crystal	space group	system	method	remark	result	experiment
CuFeCr4S8	F-43m, #216	-	GGA-PBEsol	not the ground state	average DOS within approximately ±0.4 eV of the Fermi level 0.552 states/eV per atom; spin polarization ratio near the Fermi energy 8.11 %; largest local magnetic moment (spin contribution) 2.996 μB	ordered moment 3.06 μB (powder, for Fe, neutron diffraction)
CuPt-type InGaAs2	-	+4.5% biaxial strain in the (0001) plane, other dimensions held	GGA-PBE	doubtful: the gap is so narrow that the bands may be crossed or inverted	calculated band gap 0.07 eV	Ga0.5In0.5As (alloy, F-43m): band gap 0.72 eV (polycrystal, 300 K, direct, n = 5e16 to 2.5e18 cm-3, photoconductivity)
rock-salt CsF	Fm-3m	-	HSE06@PBE	-	calculated band gap 7.39 eV	band gap 9.9 eV
GeSiO4	C2	-0.75% biaxial strain in the (001) plane	HSE06@PBE	-	calculated band gap 6.09 eV	-
Mg5S4Se	Imm2, #44	-	r²SCAN	-	average electron effective mass 0.26 m₀	-
ZrSSe	-	ultrathin sheet, -0.8% biaxial strain in its plane	GGA-PBEsol	-	hole conductivity effective mass (directional harmonic mean) 0.189 m₀; E_strained − E_unstrained 1.490 meV/atom; average in-plane stress (tensile positive) -0.729 N/m	-
In	Im-3m	-	WC	-	average volume per atom 25.9 Å3/atom	In (I4/mmm): volume 26.14 Å³/atom (diffraction)
carrollite (CuCo2S4)	-	-	GGA-PBE	-	average DOS within approximately ±0.4 eV of the Fermi level 0.487 states/eV per atom	-